First-principles data

We ran r2SCAN on a P interstitial defect (P_i) in LuBiO2 (lutetium bismuth oxide) (No. 166) and found that its binding energy Eb of one inserted P atom is -2.51 eV, its relaxation volume of one P interstitial is 16.3 Å3 and its net spin moment change of the simulation cell after inserting one phosphorus atom is 0.00 Bohr magnetons.

We ran HSE06 on Mg2CdTe3 (Cc) and found that its volume per atom is 34.3 Å³/atom.

When HoMn2Ge2 (I4/mmm) is calculated with r2SCAN, the bulk modulus B is 87 GPa.

We ran r2SCAN on K2GeSe3 (No. 2) and found that its density ρ is 3.36 g/cm³, its energy relative to competing phases is -14 meV per atom and its cohesive energy is 3.21 eV atom⁻¹. In experiments on it, the density is 3.48 g/cm³ (triclinic, directly measured density).

When PbBi12O20 sillenite is calculated with r2SCAN, the volume per atom is 16.5 Å³/atom. Experimentally, it has a volume of 16.52 Å³/atom (293 K, diffraction).

We ran r2SCAN on the (332) facet of Ta2Cu intermetallic (No. 140) and found that its E_vac − EF is 4.34 eV.

When AuAsTe (No. 12) is calculated with r2SCAN+rVV10, the bulk modulus B is 44 GPa.

We ran r2SCAN+rVV10 on InAl2As3 (Cc) and found that its ΔEf is -0.52 eV atom⁻¹.

We ran HSE06 on AgSbSe3 (No. 12) and found that its calculated electronic band gap is 0.00 eV.

We ran r2SCAN on the (103) surface of NdNi2As2 (I4/mmm) and found that its Ead of F using r²SCAN is -1.308 eV.

When La2IrGe2 (C2/m) is calculated with r2SCAN, the ΔEf is -0.95 eV atom⁻¹.

We ran r2SCAN+rVV10 on La2ZnBi4 (P-4m2) and found that its degree of elongation of the equilibrium particle shape is 1.02, its equilibrium crystal shape (ECS) flatness is 1, its percentage of total facet area from the dominant form in the equilibrium morphology is 26 %, its average surface energy of the equilibrium crystal shape is 0.842 J/m², its E_f of a 5 nm nanoparticle is -0.579 eV atom⁻¹ and its Wulff shape sphericity Ψ is 0.97.